formula & space group & case & theory & remark & result & observed \\
\hline
Mg3BeAs2O & P4/mmm & - & MACE-MPA-0 (machine-learned potential) & without LO-TO splitting & highest phonon wavenumber at q = 0 (without LO–TO splitting) 729 cm-1 & - \\
TaTiCN & Pmm2 & - & RPA@r2SCAN & - & enthalpy of formation -0.72 eV per atom & - \\
LiAgPtSn & F-43m & - & LDA & - & lowest q = 0 optical phonon frequency ν_opt (minus sign if imaginary) 129.0 cm-1 & - \\
Hf6NiPt & Pm-3 & - & LAK & doubtful: it includes the strain energy of another functional's geometry & enthalpy of formation -0.20 eV per atom & - \\
ScAgO2 & P63/mmc & +1% biaxial strain in the (0001) plane & vdW-DF-cx & - & calculated min. direct gap 2.594 eV & - \\
I3F & Cmc21 & - & PBEsol+D3(BJ) & - & enthalpy of formation -0.86 eV per atom & - \\
carborundum & Imm2 & P = 4 GPa & r2SCAN & - & longest C bond length in the first coordination shell 1.617 Å; relative volume change -1.983 % & - \\
Co2FeAl & Fm-3m & -1% biaxial strain in the (001) plane & PBEsol & - & total magnetic moment per atom 1.23 μB/atom & unstrained Co2FeAl (Fm-3m): saturation moment per atom = 1.35 μB (polycrystal, 4.2 K, SQUID magnetometry) \\
SrAuBi & I41md & - & HSE06 & - & average volume per atom 31.1 Å3/atom & SrAuBi (P63/mmc): volume = 28.80 Å³/atom (diffraction) \\
Al3InN4 & P-43m & - & PBEsol & - & average volume per atom 11.6 Å3/atom & - \\
Mg2Y3Sc & P4/mmm & uniaxial [100] strain of -1.5% & PBEsol & - & lowest q = 0 optical phonon frequency ν_opt (minus sign if imaginary) 67.40 cm-1 & - \\
MgCdZnMoO6 & R3 & - & r2SCAN & doubtful & CBM effective mass 1.59 m_0 & - \\
Cd2InPN4 & Pmn21 & - & HSE06 & doubtful: it includes the strain energy of another functional's geometry & enthalpy of formation -0.08 eV per atom & - \\
Pb3ZnSe4 & P4/mmm & - & GFN1-xTB (tight binding) & - & average volume per atom 25.3 Å3/atom & - \\
Zr5Al2 & C2/m & P = 6 GPa & SCAN+rVV10 & - & N(E) within ~0.2 eV of EF 0.836 states/eV per atom & - \\
Nb2CuSi2 & Immm & - & HSE06 & without LO-TO splitting & highest phonon wavenumber at q = 0 (without LO–TO splitting) 457 cm-1 & - \\
SrInN & P4/nmm & - & AM05 & - & N(E) within ~0.4 eV of EF 0.168 states/eV per atom & - \\
Mg4Zn3O7 & I4/mmm & (001) plane strained biaxially by -4.5%, remaining dimensions unchanged & LDA & - & calculated Eg 2.29 eV & - \\
CaAuAs & P63mc & - & PBEsol & - & incompressibility 64 GPa & - \\
Sn3Se4 & Pbam & - & PBEsol & - & Debye temperature ΘD from the average sound velocity 194.0 K & - \\
TaIrCo4 & F-43m & - & PET-OMat-S (machine-learned potential) & - & polycrystalline longitudinal elastic wave velocity vl 4.808 km/s; polycrystalline transverse sound velocity 2.564 km/s; Debye temperature ΘD from the average sound velocity 368.8 K & - \\
CsRb2KAu2Bi2 & Pm & - & MACE-MPA-0+D3(BJ) (machine-learned potential) & - & average volume per atom 37.9 Å3/atom & - \\
K4SSe & R-3m & - & PET-OMAD-S+D3(BJ) (machine-learned potential) & - & elastic modulus C44 10.32 GPa; Poisson's ratio νH in the Hill approximation 0.304; polycrystalline longitudinal elastic wave velocity vl 3.906 km/s; polycrystalline transverse sound velocity 2.072 km/s; Debye temperature ΘD from the average sound velocity 215.5 K & - \\
YAsO2S & P3m1 & - & r2SCAN+rVV10 & - & directionally averaged hole effective mass (harmonic mean) 0.669 m_0 & - \\